Formula & Symmetry & Case & Theory & Remark & Result & expt. \\
\hline
Sc2PtSi & Amm2 & (110) surface & DFT-r2SCAN & - & workfunction 4.0 eV & - \\
monoclinic Cd2InBi5 (31-2) surface & Cm & - & r²SCAN+rVV10 & - & surface formation energy 0.5 J m-2 & - \\
NbOBr3 & P-421m & - & DFT-HSE06 & - & calculated smallest direct gap 2.97 eV & - \\
tetragonal Ga2BiP & I-42d & - & r²SCAN with spin-orbit coupling & - & bandgap computed using r2SCAN with SOC 0.00 eV & - \\
tetragonal LiDy4Se5 & I4/m & - & DFT-r2SCAN & - & calculated density 7.54 g/cm^3; energy relative to competing phases 1 meV/atom; total density of states (TDOS) at EF 0.30 per eV per atom & - \\
orthorhombic CsPdAs & Immm & - & DFT-r2SCAN & - & heat of formation -0.4 eV atom⁻¹ & - \\
monoclinic Ca16LuBi31O64 & Cm & - & r²SCAN+rVV10 & with spin-orbit coupling & energy relative to competing phases 42 meV/atom & - \\
monoclinic Sc4TiN5 & C2/m & - & DFT-r2SCAN & - & incompressibility 228 GPa & - \\
trigonal KBa2Nb3O9 & P-3m1 & - & DFT-r2SCAN & - & calculated density 6.06 g/cm^3; energy relative to competing phases -3 meV/atom; cohesive energy per atom 6.35 eV atom⁻¹; total density of states (TDOS) at EF 0.21 per eV per atom & - \\
stannite Cu2HgSnSe4 & I-42m & - & DFT-HSE06 & - & calculated electronic band gap 0.3 eV & band gap = 0.17 eV (stannite, 300 K, direct) \\
monoclinic KNaMg2Si4O10F2 & C2 & - & DFT-r2SCAN & - & incompressibility 73 GPa & - \\
triclinic BaGa2GeS6 & P1 & - & DFT-r2SCAN & - & calculated density 3.78 g/cm^3; energy relative to competing phases 10 meV/atom; cohesive energy per atom 4.03 eV atom⁻¹ & BaGa2GeS6 (trigonal, R3): density = 3.902 g/cm³ (calculated from lattice parameters, X-ray) \\
orthorhombic LaMgNi2 & Pmma & - & DFT-PBEsol & - & average volume per atom 19 Å3/atom & - \\
tetragonal Mg31CrO32 & P4/mmm & - & harmonic phonons (r²SCAN, with PBEsol+U's Born charges) & - & r2SCAN wavenumber of the lowest Γ-point optical phonon (negative when imaginary) 162 cm-1; largest vibrational wavenumber at the Brillouin-zone centre (r2SCAN, LO shift omitted) 634 cm-1; lowest r2SCAN vibrational frequency among modes that double the unit cell (negative for an imaginary mode) -17 cm-1; r²SCAN maximum phonon frequency ω_max 702 cm-1 & - \\
tetragonal ZrTiAs (001) surface & I4/mmm & - & DFT-r2SCAN & - & surface formation energy 1.9 J m-2 & - \\
SrInP & Pnma & - & DFT-r2SCAN & - & incompressibility 46 GPa & - \\
rhombohedral AgGa31Sb8As24 & R3m & - & DFT-r2SCAN & - & magnetic moment 0.0 μ_B/atom & - \\
Ag8Cd4Sn3ReSe12S4 & Cm & - & r²SCAN+rVV10 & - & heat of formation -0.3 eV atom⁻¹ & - \\
monoclinic Pb2Ti3O8 & C2/m & Cl at an interstitial site (Cl_i) & the study of a defect (r²SCAN+rVV10, against HSE06's band edges) & - & E_form (mid-gap Fermi level, growth conditions favoring the defect) 1.84 eV & - \\
In2O3 & Pbcn & (100) surface & band alignment (HSE06, as a correction to r²SCAN+rVV10) & about 1.4 eV more on a face of like energy & VBO for holes coming from CdTe (HSE06, most stable face) 1.22 eV & - \\
trigonal MgZn4Te5 & P3m1 & - & r²SCAN+rVV10 & - & heat of formation -0.6 eV atom⁻¹ & - \\
cubic CuCd3Zn12Se16 (321) surface & I-43m & - & DFT-r2SCAN & perhaps lowered by a distortion & surface formation energy 0.5 J m-2 & - \\
TiGeSi & Cmcm & compare: mixture & RPBE & - & volume calculated with the RPBE functional 15.71 Å3/atom; RPBE enthalpy of formation ΔHf at 0 K -0.444 eV atom⁻¹ & - \\
cubic double perovskite Ba2ZnWO6 & - & - & r²SCAN, harmonic & - & r2SCAN wavenumber of the lowest Γ-point optical phonon (negative when imaginary) 120 cm-1; largest vibrational wavenumber at the Brillouin-zone centre (r2SCAN, LO shift omitted) 813 cm-1; lowest r2SCAN vibrational frequency among modes that double the unit cell (negative for an imaginary mode) 72 cm-1; frequency of the leading phonon instability in r²SCAN (negative, 0 if no mode is unstable) 0 cm-1; r²SCAN maximum phonon frequency ω_max 813 cm-1; average phonon frequency ⟨ω⟩ calculated with r2SCAN 299 cm-1 & highest zone-centre phonon = 822 cm⁻¹ (powder, Raman) \\